DFT results

Formula, Space group, Case, expt., Functional, Remark, Result
ytterbium titanate, Fd-3m, -, -, PBE0, -, formation energy -3.36 eV/atom
barium manganese fluoride, Cmc2_1, -, "volume = 15.93 Å³/atom (255 K, diffraction)", revPBE, -, volume 17.4 Å³/atom
gallium(III) nitride, -, -, "bulk modulus = 210 GPa (wurtzite, Brillouin scattering)", revPBE+D3, -, bulk modulus 181 GPa
Ba2In2Se5, Pbca, -, volume = 30.57 Å³/atom (diffraction), r²SCAN0, -, volume 31.3 Å³/atom
beta-uranium(VI) oxide, -, -, -, r²SCAN+rVV10, it relaxed far from the starting structure, cohesive energy 6.80 eV per atom
Pd2ZrIn, Fm-3m, -, -, r²SCAN+rVV10, -, cohesive energy 5.14 eV per atom
sillenite-type bismuth silicon oxide, -, -, "a = 10.1 Å (cubic, single crystal)", r²SCAN+D4, -, lattice constant a 10.095 Å
chalcopyrite zinc tin arsenide, -, -, "transverse speed of sound = 2.49 km/s, Debye temperature = 271 K (chalcopyrite)", revPBE+D3, -, longitudinal speed of sound 4.32 km/s; transverse speed of sound 2.38 km/s; Debye temperature 268 K
tetragonal triuranium silicide, -, -, "a = 6.029, c = 8.687 Å (D0c type)", r²SCANh, -, lattice constant a 6.062 Å; lattice constant c 8.426 Å
rock-salt EuTe, Fm-3m, -, "EuTe (phase not stated): zone-centre LO phonon = 145 cm⁻¹ (1.8 K, resonant Raman scattering)", RPBE, "the same as without the splitting, since it is a metal in RPBE", highest phonon at Γ with LO-TO splitting 97.7 cm⁻¹
molybdenum pentafluoride, C2/m, -, volume = 14.65 Å³/atom (diffraction), PBE+U, it relaxed far from the starting structure, volume 19.8 Å³/atom
CsSbS2, P2_1/c, -, -, optB88-vdW, -, formation energy -0.85 eV/atom
rock-salt KBr, Fm-3m, -, "shear modulus = 7.94 GPa (rock salt, 293 K, Hill average of single-crystal constants, resonance), Young's modulus = 26.9 GPa (cubic, single crystal), Poisson's ratio = 0.3 (rocksalt), C11 = 35 GPa (single crystal, 298 K, adiabatic), C12 = 6 GPa (single crystal, diffuse X-ray scattering)", vdW-DF-cx, -, isotropic shear modulus 8.04 GPa; isotropic Young's modulus 20.4 GPa; isotropic Poisson's ratio 0.265; elastic constant C11 36.5 GPa; elastic constant C12 3.4 GPa; elastic constant C13 3.4 GPa
crocoite (lead chromate), -, on the r2SCAN structure, "band gap = 2.3 eV (monazite, monoclinic P21/n, optical absorption)", HSE06, -, calculated band gap 2.85 eV
Nb3Se5Cl7, P2_1/m, -, -, r2SCAN, -, cohesive energy 3.93 eV per atom
monoclinic GeP, C2/m, -, "a = 15.195, b = 3.634, c = 9.194 Å (single crystal, single-crystal X-ray diffraction, on the paper's own axes)", B3LYP, it relaxed far from the starting structure, lattice constant a 24.162 Å; lattice constant b 3.679 Å; lattice constant c 12.774 Å; cell angle β 128.39 degrees